How well do first-principles methods describe CsSnCl3 (P21/c)?

Density
- expt.: 3.46 g/cm³ (monoclinic, single crystal, X-ray density)
- expt.: 3.45 g/cm³ (monoclinic, single crystal, directly measured density)
- calculated, PBE: 3.07 g/cm³

Volume
- expt.: 34.30 Å³/atom (diffraction)
- calculated, PBE: 38.71 Å³/atom

Band gap
- expt.: 3.33 eV (optical gap, at room temperature, by UV-visible absorption spectroscopy, on a powder)
- calculated, PBE: 2.98 eV